DFT results

HSE06 predicts that LaInN2 [Pmc2_1] has a computed bandgap of 1.6 eV. r²SCAN+rVV10 predicts that BaPdS2 [I4_1/amd] has a net magnetic moment μ of 0.0 Bohr magnetons per atom. r²SCAN+rVV10 gives Sr4SnO6 [R-3c] a volume of 15 A^3/atom. r2SCAN predicts that the (211) facet of ScHfFe4 [F-43m] has a surface energy per unit area of 2.4 J/m^2. r2SCAN gives V2Si4O13 [P1] a shear modulus of 16 GPa and a Young's modulus E of 36 GPa. r2SCAN gives Sc2FeCo5B2 [P4/mbm] a maximum on-site magnetic moment of 3.10 μB, a magnetisation μ_0M of 0.52 T, an absolute spin polarisation at the Fermi level of 28 % and an energy advantage of parallel spin alignment over the best alternative arrangement of 14 meV per magnetic atom. r2SCAN predicts that the (10-1) surface of Y6RhSe5 [C2/m] has a surface energy per unit area of 0.7 J/m^2. r2SCAN predicts that Ti2Pd2Pt [Cmcm] has a volume of 15 A^3/atom. r²SCAN+rVV10 predicts that the (100) surface of Hg8AlSbSi2Te16 [P-4] (remark: perhaps lowered by a distortion) has a surface energy per unit area of 0.4 J/m^2. r²SCAN+rVV10 gives Sr3AlSb2P [Cmce] a formation energy from the elements of -1.1 eV/atom. r2SCAN predicts that the (101) facet of Sr2Ag5Sn3 [Ibam] has a surface energy per unit area of 0.7 J/m^2. r2SCAN predicts that the (112) facet of Ir6BeGa4Al [P4mm] has a surface energy per unit area of 1.8 J/m^2. r2SCAN predicts that SrB2O4 [Pbcn] has a computed minimum vertical gap between the valence and conduction bands of 5.75 eV. r2SCAN predicts that CsSc2Zr2N5 [Cmmm] has an elongation of the equilibrium crystal shape of 1.13, a flatness of the equilibrium crystal shape of 1.27, a percentage of total facet area from the dominant form in the equilibrium morphology of 48 %, a Wulff-averaged surface energy of 1.03 J/m^2, a formation energy E_f of 5 nm NPs of -1.434 eV/atom and an ECS sphericity of 0.88. r²SCAN+rVV10 gives NaCaAsO4 [Cmcm] an interband spacing to the next-higher band at the electron band edge of 2.40 eV, a minimum VB1–VB2 splitting over states near the VBM of 0.04 eV, a smallest principal effective mass of holes of 1.69 m_0, a depth of the highest opposite-spin valence state below the valence band maximum of 0.00 eV and an energy separation between the highest and second-highest valence bands at the VBM k-point of 0.17 eV. r2SCAN gives La5Co12Al54 [P6/mmm] a net magnetic moment μ of 0.0 Bohr magnetons per atom. r²SCAN+rVV10 predicts that CdAl3SnAs5 [P1] has a volume of 25 A^3/atom. r²SCAN+rVV10 gives BaHgO2 [P6_3/mcm] a bulk modulus K of 54 GPa. r2SCAN predicts that ReAu3AlSi [P4/nmm] has a shear modulus of 66 GPa and a Young's modulus E of 176 GPa. HSE06 gives bismuth ferrite [Pcca] a computed bandgap of 3.4 eV. r2SCAN gives ilmenite-type sodium niobate a high-frequency dielectric constant ε_∞ of 3.74, a lowest zone-centre optical mode frequency of 166 cm⁻¹ and a highest phonon frequency at Γ with the non-analytical term correction of 812 cm⁻¹. the study of adsorption in HSE06 (starting from r²SCAN's structures) gives the (001) facet of AuHf30SbC15TeBr28 [Cm] a H adsorption energy (HSE06) of 0.03 eV, a HSE06 adsorption energy of OH of -0.14 eV and a HSE06 adsorption energy of H relative to that of OH of 0.17 eV. HSE06 predicts that ThHf2O6 [Pbcn] (remark: without LO-TO splitting) has a highest Γ-point phonon frequency of 772 cm⁻¹. r²SCAN+rVV10 predicts that Zn26SnTe27 [Cm] (no spin) has a formation energy from the elements of -0.5 eV/atom. r2SCAN gives scandium tungstate [R-3c] a crystallographic density D_x of 4.22 g/cm^3, a formation energy with respect to competing phases of -7 meV atom⁻¹ and a cohesive energy of 6.68 eV/atom. In experiments on Sc2W3O12 (Pbcn), the density is 4.49 g/cm³. r²SCANh predicts that Ca8As2S5 [Cmc2_1] has a net magnetic moment μ of 0.0 Bohr magnetons per atom. r²SCANh predicts that zinc-blende AlAs [F-43m] has a volume of 23 A^3/atom. When AlAs (F-43m) is measured, the volume is 22.67 Å³/atom (diffraction). r²SCANh gives Ag8PbMg16CdGa6S32 [P-42m] a formation energy from the elements of -1.1 eV/atom. r²SCAN+rVV10 gives ordered HgSe0.75S0.25 [I-42m] a formation energy from the elements of -0.2 eV/atom. r2SCAN gives KPt3Ga4 [P4/mmm] a formation energy from the elements of -0.5 eV/atom. the study of doping limits (r²SCAN, against HSE06's band edges) predicts that LaB3N4 [P-62c] has a p-type Fermi-level pinning energy above the valence-band maximum of 0.88 eV, an upper limit of the Fermi level under n-type doping, measured down from the CBM of -0.06 eV and a higher of the two doping limits, each measured into the gap from its band edge of 0.88 eV. r²SCAN+rVV10 predicts that V2P4S13 [P-1] has a shear modulus of 10 GPa and a Young's modulus E of 25 GPa.